{"formula": "wolframite-type GaTaO₄", "case": "Ni dopant on a Ga site, dopant: Ni, 25%", "xc": "PBEsol+SOC", "remark": "doubtful", "theoretical widest gap near the Fermi level [eV]": 1.726, "experiment": "undoped GaTaO4 (P2/c): band gap 4.61 eV (powder, diffuse reflectance)"}
{"formula": "Ba2UCoS6", "sg": "Fm-3m", "case": "neutral Co vacancy, 40-atom cell, from the pure elements", "xc": "PET-OMat-S (machine-learned potential)", "formation energy [eV]": 0.99}
{"formula": "Ti2SnN", "sg": "P63/mmc", "case": "(11-20) surface, 7.8 Å film", "xc": "r²SCAN", "density of states within about 0.2 eV of the Fermi level [states/eV per atom]": 0.552}
{"formula": "orthorhombic Bi1 In2 O8 Ru1", "sg": "Cmmm", "case": "neutral missing In atom, 24-atom supercell, referenced to the pure elements", "xc": "MACE-MPA-0 (machine-learned potential)", "formation energy [eV]": 6.41}
{"formula": "2H-MoSe₂", "sg": "P6₃/mmc", "case": "La dopant on a Mo site, dopant: La, 25%", "xc": "HSE06+D3(BJ)", "theoretical gap between filled and empty levels [eV]": 0.000}
{"formula": "Sr3Pd2Ge4", "case": "(110) film, about 8 Å thick (on the ordered crystal's own axes), with Ni for the outermost Pd", "xc": "PBEsol", "mean distance to the nearest neighbour [Å]": 2.571, "height between the outermost atoms [Å]": 6.247, "distance from a replaced site to the nearest atom of the rest of the film [Å]": 2.264}
{"formula": "monoclinic Ge5 Si1", "sg": "P2₁/m", "xc": "SCAN", "electron effective mass [m_e]": 0.11}
{"formula": "monoclinic Ge5 Sn3", "sg": "Cm", "case": "Sb dopant on a Sn site (site 3 of 3), 1-in-12 replacement", "xc": "r²SCAN", "remark": "doubtful", "substitution energy [eV]": 0.47}
{"formula": "rhombohedral Cr1 In1 O6 Sr3", "sg": "R-3c", "case": "Si dopant on an In site, 1-in-4 replacement", "xc": "PBEsol", "remark": "not the ground state", "substitution energy [eV]": -0.35}
{"formula": "(100)-oriented orthorhombic O4 Sn3 surface", "sg": "Pbam", "case": "film thickness 18.2 Å", "xc": "SCAN+rVV10", "electron affinity [eV]": 4.32}
{"formula": "(110)-oriented tetragonal Ag1 Ir2 Mg3 surface", "sg": "P4/mmm", "case": "film thickness 11.2 Å", "xc": "PBEsol", "work function [eV]": 4.41}
{"formula": "orthorhombic Al6 Eu2 Mg1 Zn1", "sg": "C222", "xc": "HSE06", "theoretical band gap [eV]": 0.00}
{"formula": "(010)-oriented monoclinic V9 W1 surface", "sg": "P2₁/m", "case": "film thickness 8.4 Å", "xc": "HSE06", "density of states within about 0.2 eV of the Fermi level [states/eV per atom]": 0.882}
{"formula": "tetragonal Hf3 In1 Zn2", "sg": "P4/mmm", "xc": "HSEsol", "density of states within about 0.2 eV of the Fermi level [states/eV per atom]": 0.610}
{"formula": "Zr2S3Se", "sg": "C2/m", "xc": "LDA", "electron effective mass [m_e]": 0.49}
{"formula": "D03 Fe3Ga", "sg": "Fm-3m", "case": "Ni substituting for Ga, 1 in 8", "xc": "r²SCAN", "density of states within about 0.4 eV of the Fermi level [states/eV per atom]": 0.740, "spin polarisation near the Fermi level [%]": -55.83, "net spin moment of the cell [μB]": 63.77, "largest spin moment on one atom [μB]": 2.864}
{"formula": "(001)-oriented triclinic Mg1 O3 Ti1 surface", "sg": "P-1", "case": "film thickness 10.1 Å", "xc": "rigid-ion Morse (force field)", "surface energy [J/m2]": 0.89}
{"formula": "tetragonal Co5 Mn4 Ni1", "sg": "P4/mmm", "case": "neutral missing Ni atom, cell size N_atoms = 40", "xc": "r²SCAN", "density of states within about 0.4 eV of the Fermi level [states/eV per atom]": 0.881, "spin polarisation near the Fermi level [%]": 12.00, "net spin moment of the cell [μB]": 79.48, "largest spin moment on one atom [μB]": 3.305}
{"formula": "Ti3Ru", "sg": "P4/mmm", "case": "(110) surface, 8.6 Å film", "xc": "r²SCAN", "work function [eV]": 4.13}
{"formula": "trigonal C3 Cr1 Ta2", "sg": "P-3m1", "case": "neutral Cr-on-Ta antisite (site 1 of 3), cell size N_atoms = 48", "xc": "PBEsol", "remark": "doubtful", "density of states within about 0.4 eV of the Fermi level [states/eV per atom]": 0.493, "spin polarisation near the Fermi level [%]": 24.70, "net spin moment of the cell [μB]": 10.24, "largest spin moment on one atom [μB]": 1.588}
{"formula": "V2Ni13", "sg": "P-1", "xc": "LDA", "density of states within about 0.4 eV of the Fermi level [states/eV per atom]": 1.302}
{"formula": "(001)-oriented monoclinic Pb4 Se3 Te1 surface", "sg": "P2₁/m", "case": "film thickness 10.1 Å", "xc": "HSE06", "mean distance to the nearest neighbour [Å]": 2.859, "distance between the film's outermost nuclei [Å]": 8.694, "shortest distance between two atoms [Å]": 2.773}
{"formula": "Cu1 Ge2 Sr1 Zn1", "case": "(100)-oriented film, thickness: approx. 9 Å, indexing: ordered cell, substitution: Cd for outermost Zn", "xc": "PBEsol", "theoretical band gap [eV]": 0.00}
{"formula": "orthorhombic Ag1 Ca1 La1 Se3", "sg": "Cmcm", "case": "neutral missing La atom, 36-atom supercell, referenced to the pure elements", "xc": "PET-OMat-S (machine-learned potential)", "remark": "doubtful: the cell's symmetry or starting geometry may have kept it from a lower structure", "formation energy [eV]": 6.96}